DFT results

With DFT-HSE06, we obtain for Cr3MnO8 (space group Cm) a max. atomic spin moment ms of 2.716 μ_B. Calculations on the (110) surface of K2RuBr6 (space group C2/m) (11.7 Å film) with r2SCAN+D3(BJ) yield a max. atomic spin moment ms of 1.507 μ_B. With DFT-PBEsol, we obtain for X1-gadolinium oxyorthosilicate a max. atomic spin moment ms of 6.872 μ_B. With DFT-PBEsol, we obtain for an Ir-for-Ni substitution (IrNi) in Ba₃NiO₄ (space group R3̄c) (1 in 4) a max. atomic spin moment ms of 1.189 μ_B. Calculations on a Se-for-Br substitution (SeBr) in ordered YOBr₀.₅I₀.₅ (space group P4mm) (1 in 4) with r2SCAN+rVV10 (remark: doubtful: differences from other cells or methods may come from unequal k-meshes, smearings or other settings) yield a max. atomic spin moment ms of 0.714 μ_B. Calculations on a Nb-for-vanadium substitution (Nb(V)) in HfVF₆ (space group Fm3̄m) (1 in 4) with DFT-PBEsol yield a max. atomic spin moment ms of 2.337 μ_B. With DFT-HSE06, we obtain for CoCu₃Al(110) surface (space group I4mm) (3.8 Å film) (remark: doubtful: the result may owe much to the strain of another method's geometry) a max. atomic spin moment ms of 2.081 μ_B. With DFT-r2SCAN, we obtain for a N-for-O substitution (NO) (6-fold site) in Rb₂LaNb₂O₇Cl (space group P4/mmm) (7.14% N) (remark: doubtful: differences from other cells or methods may come from unequal k-meshes, smearings or other settings) a max. atomic spin moment ms of 0.798 μ_B. With DFT-PBEsol, we obtain for CrGaSe₃ (space group Cmc2₁) a max. atomic spin moment ms of 2.791 μ_B. With AM05+U, we obtain for nickel dicyanamide (space group P4₂/mnm) a max. atomic spin moment ms of 1.744 μ_B. Measurements on NiC4N6 (Pnnm) find an ordered moment of 2.21 μB (for Ni, neutron powder diffraction). Calculations on the (11-20) surface of CoPd (space group P-6m2) (6.6 Å film) with DFT-HSE06 yield a max. atomic spin moment ms of 2.499 μ_B. With PBEsol+SOC, we obtain for NdH₂O₂Cl (space group P2₁/m) (remark: doubtful) a max. atomic spin moment ms of 2.783 μ_B and a largest orbital moment magnitude on any atom of 1.889 μ_B. With TM, we obtain for K2Mn3S4 (space group P2/c) (remark: not the ground state) a max. atomic spin moment ms of 4.323 μ_B. With DFT (LDA), we obtain for KCr3S5 (space group C2/m) (remark: not the ground state) a max. atomic spin moment ms of 3.240 μ_B. Calculations on a Mo-for-Mg substitution (MoMg) in huanzalaite (magnesium tungstate) (1 in 4) with optPBE-vdW (remark: doubtful: differences from other cells or methods may come from unequal k-meshes, smearings or other settings) yield a max. atomic spin moment ms of 2.308 μ_B. With DFT-HSE06, we obtain for IrCo₅Ni(100) surface (space group I4mm) (3.8 Å film) a max. atomic spin moment ms of 2.233 μ_B. With DFT-HSE06, we obtain for CuPbF₆(112̄0) surface (space group R3̄) (10.8 Å film) a max. atomic spin moment ms of 0.853 μ_B. Calculations on a neutral vacancy on the Ga sublattice (VGa) (site 1 of 3) in Ga₃Al₃P₄As₂ (space group P3m1) (48-atom cell) with optB88-vdW yield a max. atomic spin moment ms of 0.446 μ_B. Calculations on MnGa2S3Te (space group P1) with DFT (LDA) yield a max. atomic spin moment ms of 4.300 μ_B. With DFT-r2SCAN, we obtain for a neutral vacancy on the H sublattice (VH) (site 1 of 2) in CaH₄SeO₆ (space group C2/c) (24-atom cell) (remark: doubtful: two programs disagree under PBEsol) a max. atomic spin moment ms of 0.739 μ_B. Calculations on MnZrS₃(100) surface (space group P2₁/m) (13.9 Å film) with HSE03 yield a max. atomic spin moment ms of 4.461 μ_B. With TASK, we obtain for nickel diselenite (space group C2/c) a max. atomic spin moment ms of 1.737 μ_B. With DFT-HSE06, we obtain for TaMn₄Al₃(110) surface (space group P4/mmm) (4.2 Å film) a max. atomic spin moment ms of 4.156 μ_B. With HSE03, we obtain for W₃VS₇Te (space group P3m1) a max. atomic spin moment ms of 1.000 μ_B.